First-principles data

## Te-I
LAK results
remark: doubtful: it relaxed to a cell whose proportions differ from the given one's by over 8%
theoretical electronic band gap: 0.98 eV
experimental value: band gap = 0.33 eV (hexagonal)

## Ag2CeGa2 (No. 139)
PBEsol results
theoretical electronic band gap: 0.00 eV

## MoSi6W2 (No. 21), +4.5% uniaxial strain along [100]
PBEsol results
theoretical electronic band gap: 0.00 eV

## O6SnSr2Zr (No. 38)
HSE06@PBE results
theoretical electronic band gap: 3.99 eV

## Ba2OTe (No. 166)
HSE06@PBE results
theoretical electronic band gap: 1.83 eV
experimental value: Ba2OTe (P4/nmm): band gap = 2.93 eV (single crystal, optical absorption edge)

## AlBP2 (No. 8)
LDA results
theoretical electronic band gap: 0.00 eV

## GeSi7 (R3m)
GFN1-xTB (tight binding) results
theoretical electronic band gap: 0.48 eV

## KSrCO3F (P-6m2), +1% biaxial strain in the (11-20) plane
PBE0@PBE results
theoretical electronic band gap: 6.56 eV
experimental value: unstrained KSrCO3F (P-6m2): optical gap = 6.36 eV (single crystal, UV transmission cut-off wavelength)

## ordered HgSe0.5Te0.5 (No. 166)
PBE results
theoretical electronic band gap: 0.00 eV

## MgGeO2 (P4mm)
PBE0@PBE results
theoretical electronic band gap: 2.88 eV

## HfPdS2Te2 (No. 10)
HSE06 results
theoretical electronic band gap: 0.00 eV

## Li2O3Pb (No. 36), on the lattice of Li2GeO3
HSE06@PBE results
theoretical electronic band gap: 2.36 eV

## Al2InN3 (No. 9), -0.75% biaxial strain in the (001) plane
HSE06@PBE results
theoretical electronic band gap: 3.32 eV

## Ga2PAs (R3m), on the lattice of In2PAs
mBJ results
remark: doubtful: the gap is so narrow that the bands may be crossed or inverted
theoretical electronic band gap: 0.13 eV
experimental value: unstrained GaP0.5As0.5 (alloy, F-43m): band gap = 2.05 eV

## CsCuO2 (No. 63), +0.75% biaxial strain in the (001) plane
PBEsol results
theoretical electronic band gap: 0.91 eV

## Cl3NbO (No. 136), at 3 GPa
HSE06@PBE results
theoretical electronic band gap: 3.89 eV

## ZrVW (Imma), +2.4% biaxial strain in the (010) plane
PBE results
theoretical electronic band gap: 0.00 eV

## F8InK4Li (No. 12)
LDA results
theoretical electronic band gap: 3.89 eV

## ClNZn2 (No. 160)
r²SCAN+rVV10 results
theoretical electronic band gap: 0.28 eV
experimental value: ClNZn2 (Pna21): band gap = 3.21 eV

## ordered Ba0.5Sr0.5TiO3 (No. 225)
HSE06 results
theoretical electronic band gap: 3.31 eV
experimental value: Ba0.5Sr0.5TiO3 (alloy, Pm-3m): optical gap = 3.96 eV (film)

## Na3GaF6 (Fm-3m)
HSEsol results
theoretical electronic band gap: 7.79 eV

## FeGaLa2O6 (No. 148)
PBE results
theoretical electronic band gap: 0.45 eV

## GeN4Si2 (No. 9), -2% uniaxial strain along [001]
GLLB-SC results
theoretical electronic band gap: 5.25 eV

## NiTe (P63/mmc), on the lattice of PdTe
PBE results
theoretical electronic band gap: 0.00 eV